Calculated properties

According to HSE06, ordered Ba0.5Ca0.5Mg3La2 (space group I4/mmm) has a computed electronic band gap of 0.0 eV.
At the r²SCAN level, SnGeSeTe (space group R3m) (-3% biaxial strain in the (0001) plane) shows a computed electronic band gap of 0.0 eV.
At the PBEsol+DMFT level, Ag3NbSeTe3 (space group R3m) (constrained to the K3NbSeTe3 lattice) shows a computed electronic band gap of 1.0 eV.
According to HSE06, ordered Sc0.5In0.25Al0.25N (space group R-3m) (-1.5% (0001) biaxial strain) has a computed electronic band gap of 2.5 eV.
At the HSEsol level, CuRhSe2 (space group R-3m) shows a computed electronic band gap of 0.0 eV.
In experiments on Mg2GeSe4 (orthorhombic, Pnma), the band gap is 2.02 eV (single crystal). At the TM level, Mg2GeSe4 (space group Fd-3m) shows a computed electronic band gap of 0.0 eV.
According to HSE06, Zr3Nb3Ir2 (space group Pmm2) (constrained to the Ti3Nb3Ir2 lattice) has a computed electronic band gap of 0.0 eV.
At the HSE06 level, Ta3V2 (space group Fmmm) shows a computed electronic band gap of 0.0 eV.
According to r²SCAN+rVV10, Li4Sr3SnSiN6 (space group Cm) has a computed electronic band gap of 2.4 eV.
As measured, unstrained BaSi2 (Pnma) has a band gap of 1.24 eV (diffuse reflectance). According to PBEsol+D3, trigonal BaSi2 (space group P-3m1) (-0.75% biaxial strain in the (0001) plane) has a computed electronic band gap of 0.0 eV.
According to r²SCAN, AcScTeO6 (space group P312) has a computed electronic band gap of 3.7 eV.
At the HISS+SOC level, PbZn3Se4 (space group P-43m) shows a computed electronic band gap of 1.0 eV.
Experimentally, NaAlSi (P4/nmm) has a band gap of 0 eV (a metal, no gap). According to vdW-DF3-opt2, NaAlSi (space group P63/mmc) has a computed electronic band gap of 0.4 eV.
According to LDA, TlAlPAs (space group P-4m2) (remark: doubtful: the gap is so narrow that the bands may be crossed or inverted) has a computed electronic band gap of 0.0 eV.
At the GGA-PBEsol level, CaPd2Ga3 (space group P6/mmm) shows a computed electronic band gap of 0.0 eV.
At the MS0 level, Si7C (space group Amm2) (-2% (010) biaxial strain) shows a computed electronic band gap of 0.0 eV.
According to HISS+SOC, ordered In0.75Al0.25P0.75Sb0.25 (space group R3m) (constrained to the In3AlAs3Sb lattice) has a computed electronic band gap of 0.0 eV.
According to PBEsol+DMFT, RhPt2Zn (space group Cmmm) (-4.5% (001) biaxial strain) has a computed electronic band gap of 0.0 eV.
According to DSH, Mg3ZnS4 (space group I-42m) (on the lattice of Mg3ZnSe4) has a computed electronic band gap of 4.3 eV.
At the LDA (VWN) level, AtI3 (space group Cmc21) shows a computed electronic band gap of 0.4 eV.
At the HSE06 level, Li6S2Se (space group I4/mmm) (-0.75% biaxial strain in the (001) plane) shows a computed electronic band gap of 4.1 eV.
At the GW (G₀W₀@r²SCAN) level, Ba2AuP (space group R-3m) shows a computed electronic band gap of 1.2 eV.
According to HSE06+D3(BJ), RbTaOBr4 (space group C2) has a computed electronic band gap of 3.3 eV.
At the HSE06 level, Ta2WMo3 (space group Amm2) shows a computed electronic band gap of 0.0 eV.